Calculations on PtRuSi2Zr (I-4m2, tetragonal) with r2SCAN (remark: without LO-TO splitting) yield a highest Γ-point phonon frequency of 545 cm⁻¹.
With PET-OMAD-S (machine-learned potential), we obtain for wurtzite BP (P63mc, hexagonal) (+2% biaxial strain in (0001), no Poisson relaxation) (remark: without LO-TO splitting) a highest Γ-point phonon frequency of 755 cm⁻¹. Measurements on unstrained BP (zinc blende, F-43m) find a highest zone-centre phonon of 794 cm⁻¹ (300 K, Raman scattering).
With PET-OMat-S (machine-learned potential), we obtain for α-Li2O (+2.25% [001]/[110] shear strain) (remark: without LO-TO splitting) a highest Γ-point phonon frequency of 531 cm⁻¹. When unstrained Li2O (antifluorite, Fm-3m) is measured, the highest zone-centre phonon is 520 cm⁻¹ (powder, Raman spectroscopy).
Calculations on cubic antiperovskite CMgNi3 with PBEsol (remark: without LO-TO splitting) yield a highest Γ-point phonon frequency of 599 cm⁻¹.